With LAK, we obtain for Sb2S3 (space group C2/m) a calculated bandgap energy of 1.3 eV. When Sb2S3 (Pnma) is measured, the band gap is 1.7 eV (0 K).
With DFT (PBE), we obtain for LiLu4Co (space group F-43m, cubic) a max. atomic spin moment ms of 0.000 Bohr magnetons.
Calculations on Ge5Si (space group Imm2, orthorhombic) (+0.75% biaxial strain in the (001) plane) with Tersoff (force field) (remark: without LO-TO splitting) yield a highest optical phonon frequency at Γ of 424 cm-1.
With GFN1-xTB (tight binding), we obtain for CoNiSi4 (space group P4/nmm, tetragonal) a volume per atom of 14 Å3/atom.
With DFT (PBE), we obtain for Hf3Co3Sb4 (space group I-43d) a net magnetic moment μ of 0.0 μB/atom.
Calculations on Ni3Ag3Al2 (space group Pmm2, orthorhombic) (+2% biaxial strain in the (001) plane, other dimensions held) with DFT (PBE) yield a mean density of states in a window of roughly ±0.2 eV centred on EF of 0.601 states/eV per atom, an energy relative to the unstrained structure of 9.465 meV atom⁻¹ and an average of the two in-plane principal stresses (tension taken as positive) of 5.154 GPa.
With WC, we obtain for zinc-blende CdSe (space group F-43m) a calculated bandgap energy of 0.5 eV. In the lab, CdSe (F-43m) shows a band gap of 1.7 eV (zincblende, 300 K).
Calculations on ordered Sn0.125Si0.875 (space group R3, rhombohedral) (at 1.5 GPa) with GFN1-xTB (tight binding) yield a lowest optical phonon frequency at Γ (imaginary shown as negative) of 63.68 cm-1.
Calculations on alpha-V2O5 (space group Pmmn, orthorhombic) (-3.6% biaxial strain in the (001) plane, other dimensions held) with DFT (r2SCAN) (remark: doubtful) yield a hole effective mass (harmonic mean over directions) of 2.052 m₀.
With DFT (PBE), we obtain for wurtzite InP a density of 4.589 g/cc, a mean NN distance of 2.576 angstrom, a cell length a of 4.203 angstrom, a c-axis lattice parameter of 6.896 angstrom and a mean distance d_avg of the 4 nearest atoms from the P site of 2.578 angstrom. Measurements on InP (P63mc) find a = 4.142, c = 6.801 Å (nanostructure, X-ray diffraction). Measurements on InP (cubic -43m, F-43m) find a density of 4787 kg/m³, or 4.787 g/cm³.
Calculations on ordered Hf0.5Ti0.5N (space group P-6m2, hexagonal) with MS2 yield a mean density of states in a window of roughly ±0.2 eV centred on EF of 0.282 states/eV per atom.
Calculations on ordered Mg0.8Hg0.2O (space group R-3m, rhombohedral) with DFT (r2SCAN) yield a me* of 0.46 m₀.
Calculations on In5GaAs6 (space group P-4m2) with DFT (LDA) (remark: doubtful: it includes the strain energy of another functional's geometry) yield a formation energy per atom of -0.2 eV per atom.
Calculations on FeCo3Pt2 (space group P3m1) with PET-OMat-S (machine-learned potential) yield a Hill shear modulus of 65.01 GPa, a polycrystalline Young's modulus (Hill) of 175.8 GPa, a stiffness matrix element C11 of 346.9 GPa, a stiffness matrix element C12 of 150.8 GPa, a stiffness matrix element C13 of 122.6 GPa and a stiffness matrix element C33 of 307.1 GPa.
Calculations on MnS (space group Fm-3m, cubic) (at 2 GPa) with DFT (PBE) yield a calculated bandgap energy of 0.0 eV.
With WC, we obtain for MnFeCo2 (space group P4mm, tetragonal) (remark: doubtful) a volume per atom of 10 Å3/atom.